1. Zn4SSe2Te (space group P3m1): PBEsol+D3(BJ) lowest optical phonon at the zone centre (negative if imaginary) 34.14 cm⁻¹
2. Sn3TeSe5 (space group P3m1), constrained to the Pt3TeSe5 lattice: optB88-vdW density of states within about 0.2 eV of the Fermi level 0.288 states/eV per atom
3. Ru9Pt (space group P-6m2), at a pressure of 3 GPa: GFN1-xTB (tight binding) volume 14 Å³ per atom
4. LiCoAlF6 (space group P-31c): PBE+U lattice constant a 4.956 Å, lattice constant c 8.880 Å
5. ZnCdSeTe (space group Pmm2), -2% uniaxial deformation along [010]: HSEsol calculated band gap 1.4 eV
6. Ag2Mg2CS (space group P4mm): PET-MAD-S 1.6 (machine-learned potential) lowest optical phonon at the zone centre (negative if imaginary) -82.33 cm⁻¹
7. TiBiAl2O6 (space group R32): MACE-MPA-0 (machine-learned potential) (remark: without LO-TO splitting) highest zone-center phonon frequency 748 cm⁻¹
8. cubic RuTe2: DFT (LDA) bulk modulus 132 GPa
9. Ti2SeTe3 (space group P3m1): PBE+D3(BJ) (remark: without LO-TO splitting) highest zone-center phonon frequency 292 cm⁻¹
10. SrMgOTe (space group Cmcm): DFT-PBE density 4.521 g/cm³, mean distance to the nearest neighbour 2.408 Å, lattice constant a 4.378 Å, lattice constant b 13.77 Å, lattice constant c 6.228 Å, mean distance from the Mg site to its 2 nearest neighbours 1.934 Å
11. Li2TaNbO6 (space group R-3): DFT-PBE formation energy -2.6 eV per atom
12. WMoO6 (space group Cmm2), initial structure: Cmm2, variant 1: PET-OMAD-S (machine-learned potential) lowest optical phonon at the zone centre (negative if imaginary) -57.14 cm⁻¹
13. S (space group C2/m): DFT-PBE (remark: doubtful: it includes the strain energy of another functional's geometry) energy relative to the P3221 structure 459.0 meV/atom
14. Li2PtOsO6 (space group R-3): MACE-MPA-0 (machine-learned potential) bulk modulus 138 GPa
15. AlSb2BiTe5 (space group P3m1): SevenNet-0 (machine-learned potential) (remark: doubtful: it includes the strain energy of another functional's geometry) formation energy -0.2 eV per atom
16. zinc blende ScN: MACE-MPA-0 (machine-learned potential) volume 15 Å³ per atom [lab value: ScN (Fm-3m): volume = 11.46 Å³/atom (diffraction)]
17. PdAg4Cd2Au (space group R-3m): BLYP density of states within about 0.2 eV of the Fermi level 0.342 states/eV per atom
18. TaNb3Si3Ge (space group Pm): vdW-DF-cx volume 16 Å³ per atom
19. L10 NiPt, FM: DFT (LDA) net magnetic moment 0.2 μB per atom [lab value: NiPt (disordered, Fm-3m): saturation moment per atom = 0.25 μB (disordered, vibrating sample magnetometer)]
20. Sr2In2AlPb (space group P3m1): DFT-r2SCAN calculated band gap 0.0 eV
21. W2Nb2Se7Te (space group P3m1): PBE+D3(BJ) density 8.172 g/cm³, mean distance to the nearest neighbour 2.578 Å, lattice constant a 3.372 Å, lattice constant c 25.47 Å, mean distance from the Nb site to its 6 nearest neighbours 2.582 Å
22. W3TaS4Se4 (space group P3m1): DFT (LDA) density of states within about 0.4 eV of the Fermi level 0.189 states/eV per atom
23. LiBr (space group Fm-3m), constrained to the LiCl lattice: HSE06@PBE calculated smallest direct gap 7.317 eV [lab value: unstrained LiBr (NaCl structure, Fm-3m): band gap = 7.6 eV]
24. Bi2AlSbTe6, sheet: PW91 (remark: doubtful) electron affinity 4.2 eV